{"formula": "LaLuAl2O6", "sg": "P4/mmm, no. 123", "case": "at a pressure of 4 GPa", "xc": "LAK", "theoretical band gap [eV]": 3.92}
{"formula": "SbAlN2", "sg": "Cm, no. 8", "xc": "HSE06@PBE", "theoretical band gap [eV]": 1.91}
{"formula": "antifluorite magnesium plumbide", "xc": "r2SCAN+SOC", "theoretical band gap [eV]": 0.00}
{"formula": "BaSrTi2O6 (BST50)", "sg": "P4mm, no. 99", "case": "under biaxial strain of +1.6% in the (001) plane, other dimensions fixed", "xc": "PBE0+D3(BJ)-ATM", "theoretical band gap [eV]": 3.98, "experimental value": "Ba0.5Sr0.5TiO3 (alloy, Pm-3m): optical gap = 3.05 eV (film, spin-coated at 5500 rpm on Si(100), annealed 850 C, reflectance Tauc plot)"}
{"formula": "GaAlO3", "sg": "R3c, no. 161", "xc": "HSE06@PBE", "theoretical band gap [eV]": 5.31, "experimental value": "GaAlO3 (alloy, R-3c): band gap = 6.45 eV (film, XPS energy-loss onset)"}
{"formula": "rock-salt AgBr", "sg": "Fm-3m", "case": "at 1 GPa", "xc": "DFT-PBE", "theoretical band gap [eV]": 0.66, "experimental value": "AgBr (rock-salt, Fm-3m) at ambient pressure: band gap = 2.7 eV"}
{"formula": "ordered Sn0.5Si0.5O2", "sg": "P21, no. 4", "case": "uniaxially strained by +3.6% along [100], zero transverse strain", "xc": "HSE06@PBE", "theoretical band gap [eV]": 4.22}
{"formula": "HfSiO4", "sg": "Ima2", "case": "at 3 GPa", "xc": "DFT-HSE06", "theoretical band gap [eV]": 6.00, "experimental value": "HfSiO4 (amorphous) at ambient pressure: band gap = 6.0 eV"}
{"formula": "Ir5B4", "sg": "P63/mmc, no. 194", "xc": "DFT-PBEsol", "theoretical band gap [eV]": 0.00}
{"formula": "ordered Ge0.25Si0.75O2", "sg": "C2, no. 5", "xc": "HSE06@PBE", "theoretical band gap [eV]": 6.74}
{"formula": "Ca2Ta2O7 (calcium pyrotantalate)", "sg": "Fd-3m, no. 227", "case": "ε_biax = +0.75% in the (111) plane", "xc": "DFT-PBEsol", "theoretical band gap [eV]": 2.34}
{"formula": "HfSnS2Se2", "sg": "P3m1, no. 156", "xc": "GW (G0W0 from PBE)", "theoretical band gap [eV]": 1.24}